lanthanum indate (space group R-3c), -2% uniaxial strain along [0001] by PBE -> volume 14.5 Å³ per atom; vs measured: unstrained LaInO3 (Pnma): volume 13.97 Å³/atom (295 K, diffraction)
VNb2N3 (space group P-6m2) by rSCAN -> calculated band gap 0.00 eV
ZnCdS2 (space group P-3m1) by PW91 -> volume 19.0 Å³ per atom
SnCdZn3SiO8 (space group R3m) by PBEsol -> lowest optical phonon at the zone centre (negative if imaginary) 51.41 cm⁻¹
Bi5AsSe3Te3 (space group P3m1), +2% biaxial strain in the (0001) plane by HSE06 (remark: doubtful: the k-points may have missed a band edge, or a crossing of bands) -> calculated band gap 0.36 eV
Ni9Fe2Mn (space group P4/mmm), -1% biaxial strain in the (001) plane by MACE-MPA-0 (machine-learned potential) -> energy relative to the unstrained cell 2.093 meV/atom, mean in-plane stress, positive in tension -3.064 GPa
NiScSb (space group F-43m), on the lattice of LuNiSb by r²SCAN -> largest spin moment on one atom 0.000 μB
Ba2BiTaO6 (space group I4/m), -1.2% uniaxial strain along [001] by LDA -> calculated band gap 2.50 eV; vs measured: Ba2BiTaO6 (R-3): band gap 3.2 eV (film, 40 nm, optical absorption)
TaNb2MoCo8 (space group R3m) by PBEsol -> formation energy -0.17 eV per atom
AsNbO4 (space group Pnna) by PBE -> volume 13.9 Å³ per atom
Ga3PAs2 (space group Cm) by PBEsol (remark: doubtful: it includes the strain energy of another functional's geometry) -> energy relative to the Imm2 order 1.788 meV/atom
Sn6Cu5Pd (space group P-3m1) by r²SCAN -> calculated band gap 0.00 eV
SnAgPtSb (space group Pmn21) by PBE -> density 10.40 g/cm³, mean distance to the nearest neighbour 2.775 Å, lattice constant a 3.537 Å, lattice constant b 8.730 Å, lattice constant c 5.618 Å, mean distance from the Pt site to its 10 nearest neighbours 2.989 Å
Ba3RuTi2O9 (space group P4/mmm) by PBE (remark: doubtful) -> magnetic moment 0.04 μB per atom
rock salt gallium nitride by WC -> longitudinal speed of sound in a polycrystal 8.000 km/s, transverse speed of sound in a polycrystal 4.811 km/s, elastic Debye temperature 745.2 K; vs measured: GaN (P63mc): transverse speed of sound 4.44 km/s (from the single-crystal elastic constants); GaN (wurtzite, P63mc): longitudinal speed of sound 8 km/s, Debye temperature 600 K
3C-silicon carbide (space group F-43m) by r²SCAN -> electron effective mass 0.29 electron masses; vs measured: electron mass 0.31 m_e (zincblende)
AgIrMoW (space group Pmm2) by PBEsol -> density of states within about 0.2 eV of the Fermi level 0.685 states/eV per atom, mean Fermi velocity 3.923 10⁵ m/s, Drude plasma energy (mean over directions) 4.751 eV, resistivity times mean free path, ρλ (mean over directions) 9.820 10⁻¹⁶ Ω m²
AlScN2 (space group I41/amd) by PBE -> density 4.093 g/cm³, mean distance to the nearest neighbour 2.049 Å, lattice constant a 4.395 Å, lattice constant c 8.398 Å, shortest distance from Al to another atom 1.999 Å
Al3Cu2 (space group P-3m1) by MACE-MPA-0 (machine-learned potential) -> formation energy -0.17 eV per atom
ScTaO4 (space group Cmmm), -3% biaxial strain in the (100) plane, other dimensions held by PBEsol -> lowest optical phonon at the zone centre (negative if imaginary) 58.17 cm⁻¹, mean electronic relative permittivity 5.386
Zr2Sr2OSe5 (space group Amm2) by PBE -> lattice constant a 6.264 Å, lattice constant b 7.211 Å, lattice constant c 12.11 Å, density 4.668 g/cm³, mean distance to the nearest neighbour 2.596 Å, shortest distance from Sr to its first shell of neighbours 3.131 Å
PZT 50/50 (space group P4/mmm) by PBE (remark: doubtful) -> electron effective mass 0.77 electron masses
ZnPbSSe (space group P3m1), +1.5% uniaxial strain along [1-100] by MACE-MPA-0+D3(BJ) (machine-learned potential) -> volume 25.4 Å³ per atom
Mo2Ti2S3Se5 (space group P3m1) by PBEsol -> density of states within about 0.4 eV of the Fermi level 0.271 states/eV per atom